r2SCAN+rVV10 predicts that MnAu2 in I4/mmm has a calculated energy band gap of 0.00 eV.
PET-MAD-S 1.6+D3(BJ) (machine-learned potential) predicts that bcc SF6 in Im-3m has a mean atomic volume of 13.2 Å³/atom. Experiment gives SF6 (C2/m) a volume of 12.64 Å³/atom (diffraction).
PET-MAD-S 1.6+D3(BJ) (machine-learned potential) gives WSCl4 in P-1 (remark: without LO-TO splitting) an ω_max(Γ) of 570 cm-1.
r²SCAN gives TiTa2Sb in P42/mmc a formation energy from the elements of -0.22 eV/atom.
PBEsol predicts that SrIn3 in R-3m has a lowest zone-center optical phonon frequency (negative if imaginary) of 55.30 cm-1.
r²SCAN predicts that Pb2SSe in P-4m2 has a calculated smallest direct gap of 0.829 eV. Experimentally, PbS0.5Se0.5 (alloy, Fm-3m) has a band gap of 0.33 eV (300 K).
optB88-vdW gives NbAuAg in Cmme a calculated energy band gap of 0.00 eV.
PBEsol predicts that RbZn4P2Bi in R-3m (constrained to the RbCd4P2Bi lattice) (remark: without LO-TO splitting) has an ω_max(Γ) of 286 cm-1.
GLLB-SC predicts that silver gallium ditelluride (AgGaTe2) in I-42d (under biaxial strain of +3% in the (110) plane) has a calculated smallest direct gap of 0.659 eV. In experiments on unstrained AgGaTe2 (I-42d), the band gap is 1.15 eV.
rev-vdW-DF2 predicts that Ti6PtPd in Pm-3 has a density of electronic states g(E) within roughly 0.2 eV on either side of the Fermi level of 1.327 states/eV per atom.
SCAN gives Sr4CdPbP2As2 in Pm (remark: doubtful: it includes the strain energy of another functional's geometry) a formation energy from the elements of -0.95 eV/atom.
DD-PBE0 gives Bi2Se2BrCl in Pm a calculated energy band gap of 1.88 eV.
r²SCAN predicts that ZrIrZnIn in F-43m ([110] axis strained uniaxially by +2%) (remark: without LO-TO splitting) has an ω_max(Γ) of 201 cm-1.
PBEsol gives Mg3Zn2Te5 in I-4m2 (+1.5% uniaxial strain along [001]) an E(ε) − E(0) of 0.654 meV atom⁻¹ and a uniaxial stress σ (positive in tension) of 0.459 GPa.
HSE06 predicts that Hg2Zn3Se4Te in R3m (at 6 gigapascals) has a calculated smallest direct gap of 0.785 eV.
PBEsol gives cadmium(II) sulfide (CdS) in R3m (biaxially strained by +2.25% in the (0001) plane, cell otherwise fixed) an E(ε) − E(0) of 10.33 meV atom⁻¹ and a mean in-plane stress σ_∥ (positive = tensile) of 2.844 GPa.